Fe8GaNbTa2 in P3m1, trigonal; r²SCAN; volume: 13 Å³/atom
Na3(SeO4)F in P-43m; r²SCAN; volume: 14 Å³/atom
AgBa2Pd2 in Immm, orthorhombic; r²SCAN; volume: 27 Å³/atom
CsSmMgCl6 in P312; r2SCAN+rVV10; volume: 34 Å³/atom
Ag2Ca3Ga4 in C2/m, monoclinic; r²SCAN; volume: 22 Å³/atom
AlCl8Nb in Cmcm, orthorhombic; r2SCAN+rVV10; volume: 27 Å³/atom
Ca3Rh2Zn4 in C2/m; r²SCAN; volume: 20 Å³/atom
C15H15FN2O2 in P-1, triclinic; r2SCAN+rVV10; volume: 9 Å³/atom
TiZn5 in Immm, orthorhombic; r²SCAN; volume: 15 Å³/atom
CdEu3O in Pm-3m, cubic; r2SCAN+rVV10; volume: 25 Å³/atom
Ca8N4Pt in F-43m, cubic; r²SCAN; volume: 23 Å³/atom
Ag8Cr3I2O12 in P63/m, hexagonal; r²SCAN; volume: 16 Å³/atom
Cu2HgF8 in P4/mcc; r²SCAN; volume: 14 Å³/atom
Hf5Sb3 in Pnma, orthorhombic; r²SCAN; volume: 22 Å³/atom
KH2PO4 in Cc; r²SCAN; volume: 12 Å³/atom; vs experiment: KH2PO4 (Fdd2): volume 11.85 Å³/atom (diffraction)
F6KNiTl in P-31c, trigonal; r2SCAN+U; volume: 17 Å³/atom
Br6Rb3Zn in Cmc21, orthorhombic; r2SCAN+rVV10; volume: 39 Å³/atom
As8Cu5Y4 in Amm2, orthorhombic; r²SCAN; volume: 18 Å³/atom
RuVZr in Imma, orthorhombic; r²SCAN; volume: 16 Å³/atom
IrSe2Te in P1, triclinic; r²SCAN; volume: 24 Å³/atom
K4NaPu3O12 in C2/m; r2SCAN+U; volume: 16 Å³/atom
BaMg5Bi4 in P-3m1; r2SCAN+rVV10; volume: 31 Å³/atom
Mg2Ni21P6 in Fm-3m, cubic; r²SCAN; volume: 11 Å³/atom
Ca2Cl3GeLaS4 in Cmc21, orthorhombic; r²SCAN; volume: 24 Å³/atom